First-principles data

Compound	Space group	Case	Functional	Remark	Result	measured
Cd<sub>6</sub>HfO<sub>8</sub>	Fm-3m	-	PBEsol	-	volume per atom 13.6 A^3/atom	-
TiCoCuGa	F-43m	at 4 GPa	HSE06	-	theoretical band gap E<sub>g</sub> 0.00 eV	-
Cs2Na2OAt2	I4/mmm	-	HSE06	-	C33 14.60 GPa; C44 1.80 GPa; ν<sub>VRH</sub> 0.323	-
Fr<sub>2</sub>BaSrF<sub>6</sub>	Fm-3m	+1% biaxial strain in the (111) plane	HSE06	-	lowest Γ-point phonon frequency excluding acoustic modes (imaginary reported as negative) -60.89 cm^-1	-
BeSe (beryllium selenide)	P4<sub>2</sub>/mnm	-	BEEF-vdW	-	ΔE<sub>f</sub> -0.72 eV/atom	-
Li<sub>3</sub>N (lithium nitride)	Pm-3m	-1% uniaxial strain along [001]	HSE06	-	theoretical band gap E<sub>g</sub> 1.67 eV	unstrained Li3N (P6/mmm): band gap 2.2 eV (300 K)
ZnIn<sub>2</sub>Se<sub>4</sub> (zinc indium selenide)	P-42m	-1% biaxial strain in the (001) plane	LDA	-	volume per atom 25.4 A^3/atom	unstrained ZnIn2Se4 (I-4): volume 26.60 Å³/atom (diffraction)
InAl2	C2/m	-	PBEsol	without LO-TO splitting	highest optical phonon frequency at Γ 270 cm^-1	-
HfSn<sub>2</sub>PtS<sub>8</sub>	C2/m	-1.5% biaxial strain in the (100) plane	PET-OMAD-S (machine-learned potential)	-	volume per atom 21.6 A^3/atom	-
AgNCO	P21/m	-1% biaxial strain in the (001) plane	rVV10	-	total energy per atom referenced to zero strain 0.240 meV atom⁻¹; average in-plane stress (tensile positive) -0.261 GPa	-
Cu<sub>2</sub>MnSiSe<sub>2</sub>Te<sub>2</sub>	Fmm2	-	PET-OMat-S+D3(BJ) (machine-learned potential)	-	volume per atom 23.5 A^3/atom	-
Ga5PBi3Sb	Imm2	-	LDA	-	volume per atom 27.6 A^3/atom	-
ordered Sn<sub>0.5</sub>Ge<sub>2.5</sub>C	Cmm2	-	HSE03	-	volume per atom 18.1 A^3/atom	-
TiWN	Imma	-	PET-MAD-S 1.6 (machine-learned potential)	-	incompressibility 255 GPa	-
Zn<sub>3</sub>In<sub>2</sub>O<sub>6</sub>	R3m	-1.5% biaxial strain in the (0001) plane	HSE06	-	strain perpendicular to the (0001) plane 1.244 %	-
AlZr3	P63/mmc	-	PET-OMAD-S (machine-learned potential)	-	ΔE<sub>f</sub> -0.29 eV/atom	-
Ta3W2Ru	P4/mmm	-	PBEsol	-	basal-plane resistivity scaling figure of merit (ρ<sub>0λ</sub>) 10.20 10⁻¹⁶ Ω m²; out-of-plane (c-axis) ρλ product 12.29 10⁻¹⁶ Ω m²; ν<sub>VRH</sub> 0.335; longitudinal sound speed in the polycrystalline material 4.825 km/s; aggregate shear-wave velocity V<sub>S</sub> 2.404 km/s; Debye temperature from elastic wave velocities 317.4 K	-
Mn	R-3m	-	LDA	-	volume per atom 10.1 A^3/atom	Mn (I-43m): volume 12.20 Å³/atom (diffraction)
Y<sub>3</sub>AsTe<sub>2</sub>	P-3m1	+1.5% biaxial strain in the (0001) plane, other dimensions held	HISS+SOC	-	theoretical band gap E<sub>g</sub> 0.00 eV	-
SiC	Cmmm	+0.8% biaxial strain in the (001) plane	GFN1-xTB (tight binding)	-	volume per atom 15.5 A^3/atom	unstrained SiC (R3m): volume 10.33 Å³/atom (diffraction)
CrNi2Ag	P4/mmm	-	MACE-MPA-0 (machine-learned potential)	-	ΔE<sub>f</sub> 0.17 eV/atom	-
W<sub>2</sub>TaSi<sub>6</sub>	Fmmm	-	PBEsol	-	volume per atom 13.7 A^3/atom	-
chalcopyrite MgSiAs2	I-42d	at 2 GPa	PBEsol+D3(BJ)-ATM	doubtful	static relative permittivity 12.1	-
CaGeI4	C2/m	-	LDA	doubtful: it includes the strain energy of another functional's geometry	ΔE<sub>f</sub> -1.33 eV/atom	-
NbMo	Imma	-	MACE-MPA-0 (machine-learned potential)	-	ΔE<sub>f</sub> -0.11 eV/atom	-
Sr<sub>2</sub>Ag<sub>2</sub>PAs	P-6m2	-	HSE06	without LO-TO splitting	highest optical phonon frequency at Γ 217 cm^-1	-
Sc2SeS	R-3m	-	PET-OMat-S (machine-learned potential)	-	C44 64.10 GPa; ν<sub>VRH</sub> 0.287; longitudinal sound speed in the polycrystalline material 5.756 km/s; aggregate shear-wave velocity V<sub>S</sub> 3.145 km/s; Debye temperature from elastic wave velocities 389.8 K	-
Zr<sub>2</sub>MgIn	I4/mmm	-	PBEsol	-	intrinsic resistivity at 300 K 29.7 micro-ohm cm	-
CaAg<sub>2</sub>In	I4/mmm	-	r²SCAN	-	volume per atom 21.5 A^3/atom	-
ScRu6P4	P-6m2	-	r²SCAN	-	a 6.886 Å; lattice constant c 3.653 Å; calculated density 8.584 g cm⁻³; average nearest-neighbor distance ⟨d<sub>NN</sub>⟩ 2.386 Å	a = 6.9, c = 3.625 Å (single crystal, single-crystal X-ray diffraction)
V<sub>2</sub>B<sub>3</sub>	Cmcm	-1% biaxial strain in the (001) plane	r²SCAN	-	volume per atom 8.1 A^3/atom	unstrained V2B3 (Cmcm): volume 8.41 Å³/atom (diffraction)
zinc-blende manganese mononitride	-	-	PET-OMat-S (machine-learned potential)	-	volume per atom 10.0 A^3/atom	-